Computed values

At the HSE level, Li5BiS4 (P2/m) shows a calculated bandgap of 2.85 eV.
According to r²SCAN, the (021) face of monoclinic Cu2SiS3 (remark: may be polar) has a surface energy γ of 0.53 J m-2.
According to r²SCAN, Al2Si2O7 (C2/c) has a phononic thermal conductivity κph parallel to the crystallographic a axis at 300 K from the BTE at the r2SCAN level of 21.26 W m-1 K-1, a component of the lattice thermal conductivity tensor along b at 300 K (DFT-r2SCAN, BTE) of 20.09 W m-1 K-1, a phonon thermal conductivity along the c axis at 300 K from r2SCAN Boltzmann transport calculations of 23.60 W m-1 K-1, a mean free path above which phonons carry half of the heat at 300 K (Boltzmann transport, r²SCAN) of 138.8 nm, a κL (avg., isotopically pure, 300 K, r2SCAN-BTE) of 21.87 W m-1 K-1 and a relative weight of four-phonon processes in the scattering of heat-conducting phonons at 300 K (r2SCAN Boltzmann transport) of 8.0 %.
According to r²SCAN, for the best-conducting or the mean polarisation, SnAsTe3 (R3m) has a threshold energy for interband transitions to give ε″ = 1 (most conductive or averaged polarisation) of 0.34 eV.
At the r²SCAN level, monoclinic Y6C2N (C2/m, No. 12) shows a transport spin polarisation Pt (negative for minority spin) of 16 %, a minimum plasma frequency over all directions of 1.71 eV, a largest principal plasma frequency of 3.08 eV, a ρλ product of 25.0 10⁻¹⁶ Ω m², a (ρλ)_min (best transport axis) of 17.9 10⁻¹⁶ Ω m² and a ρ0λ along the worst transport axis of 53.2 10⁻¹⁶ Ω m².
According to r²SCAN, tetragonal MgLi2GeS4 (I-4, No. 82) has a net magnetization of 0.00 μ_B/atom.
According to r²SCAN, orthorhombic WYB4 (Pbam, No. 55) has a bulk modulus B of 229 GPa.
At the r²SCAN, at 300 K with vibrations level, tetragonal Zr2Ba3O7 (I4/mmm, No. 139) shows a vibrationally corrected r²SCAN volume at 300 K of 16.26 Å³/atom.
According to Boltzmann equation in r²SCAN, monoclinic Zn2Li3SbO6 (C2/m, No. 12) has a mean fractional phonon linewidth ⟨Γ/ω⟩ at T = 300 K from r²SCAN of 12.1 %.
According to r²SCAN, the (120) face of monoclinic CaGa2S4 (calcium thiogallate) (P21/c, No. 14) has an IP of 5.75 eV.
According to r²SCAN's bands fitted to HSE06's (with spin-orbit coupling), In2Ga4O9 (P-3c1) has an E_CBM − E_VBM of the bands used (HSE06+SOC) of 3.71 eV.
According to r²SCAN, SrGe4O9 (C2) has a shear modulus of elasticity of 56 GPa and an E-modulus of 146 GPa.
At the r²SCAN's bands fitted to HSE06's (with spin-orbit coupling) level, monoclinic GeSi2Se6 (C2/c, No. 15) shows an E_CBM − E_VBM of the bands used (HSE06+SOC) of 2.08 eV.
According to a fit to the RPA's screening (on r²SCAN's bands), trigonal AlSrGeF (P3m1, No. 156) has a screening parameter μ of 1.18 Å⁻¹.
At the G0W0 from PBEsol level, orthorhombic GaPt2Mg2 (Immm, No. 71) (start: PBEsol) shows an electron lifetime at 2 eV (G0W0 on PBEsol) of 7.1 fs, an electron inelastic mean free path at 2 eV (G0W0 on top of PBEsol) of 5.9 nm, a quasihole lifetime at 2 eV from one-shot GW on top of PBEsol of 12.0 fs, a hole IMFP at 2 eV from PBEsol-based G0W0 of 5.0 nm and an electron inelastic mean free path at 5 eV (G0W0 on top of PBEsol) of 2.2 nm.
According to r²SCANh, rhombohedral WNb2Ba4O12 (R3m, No. 160) has a net magnetization of 0.00 μ_B/atom.
At the r²SCAN level, the (10-11) face of hexagonal Be4IrV (P63mc, No. 186) shows a surface energy γ of 2.72 J m-2.
At the r²SCAN+U level, rhombohedral MnZnO3 (R-3, No. 148) shows a ΔHf of -1.82 eV atom⁻¹.
According to r²SCAN, orthorhombic Sc2TeS2 (Immm, No. 71) has a bulk modulus B of 55 GPa.
At the r²SCAN+rVV10 level, tetragonal Sc5Sb4S (I4/m, No. 87) shows a cell volume per atom of 23.6 Å³/atom.
Experiment gives Bi2Te4O11 (chekhovichite, P21) a density of 6.88 g/cm³ (measured specific gravity). According to r²SCAN+rVV10, monoclinic Bi2Te4O11 has a volumetric mass density of 7.13 g/cc, a signed distance to the hull of all other phases (positive above) of -7 meV per atom and a cohesive energy Ec of 3.97 eV atom⁻¹.
Experiment gives MgB4 (Pnma) a density of 2.495 g/cm³ (pycnometry). At the HSE level, orthorhombic MgB4 (magnesium tetraboride) (Pnma, No. 62) shows a calculated smallest direct gap of 1.16 eV, a volumetric mass density of 2.54 g/cc and a signed distance to the hull of all other phases (positive above) of -13 meV per atom.
At the r²SCAN level, monoclinic CdBa2Ge3 (C2/m, No. 12) shows a ΔHf of -0.58 eV atom⁻¹.
According to r²SCAN, from the optical spectrum, orthorhombic Mg4La3Si4 (Immm, No. 71) has a free-carrier plasma frequency ωp of 2.39 eV.
At the r²SCAN level, the (010) face of monoclinic LuCd4O10B3 (Cm, No. 8) shows a surface energy γ of 1.22 J m-2.
At the r²SCAN level, cubic NaB6 (Pm-3m, No. 221) shows a lowest plasma energy ħω_p over all polarisations of 4.98 eV, an intermediate-to-maximum principal plasma frequency ratio of 1, a planar-surface αs of 34 %, a visible light transmission (VLT) at 10 nm film thickness of 96 %, a plasmonic figure of merit −ε′/ε″ at 800 nm of 6.43 and a reflectance R at λ = 800 nm of 90 %.
According to r²SCAN+DMFT at 600 K with a fixed double counting, LuMn6AlGe5 (P-6m2) (double counting: fixed, bands: r2scan, kelvin: 600) has a relative change in ρ at one-tenth of the assumed scattering rate of 3 %, a thermoelectric power factor S²σ of the paramagnetic phase at 600 K from DMFT of 0.1 μW/(cm K²) and an electronic contribution to the thermal conductivity of the paramagnetic phase at 600 K (DMFT) of 7.2 W m-1 K-1.
At the full matrix elements in PBEsol, on HSE06's bands level, tetragonal GaZn2CuS4 (I-42m, No. 121) shows a μn computed using full matrix elements of 570 cm2/V·s.
In experiments on CaZnOS (P63mc), the band gap is 4.27 eV (powder, diffuse reflectance) and the density is 3.66 g/cm³ (hexagonal, calculated from lattice parameters). At the HSE level, hexagonal CaZnOS (calcium zinc oxysulfide) (P63mc, No. 186) shows a calculated smallest direct gap of 3.96 eV, a volumetric mass density of 3.65 g/cc and a signed distance to the hull of all other phases (positive above) of 3 meV per atom.
At the isotropic Eliashberg theory in r²SCAN level, tetragonal CdRuSc2 (P4/mmm, No. 123) shows an isotropic Eliashberg Tc (r2SCAN, SOC-corrected where applicable) of 0.0 K.
At the r²SCAN+U level, Li2Cu2MgSi4O12 (P-1) shows a calculated bandgap of 2.81 eV.
At the r²SCAN level, Sr2PdPt2 (Immm) shows a calculated bandgap of 0.00 eV.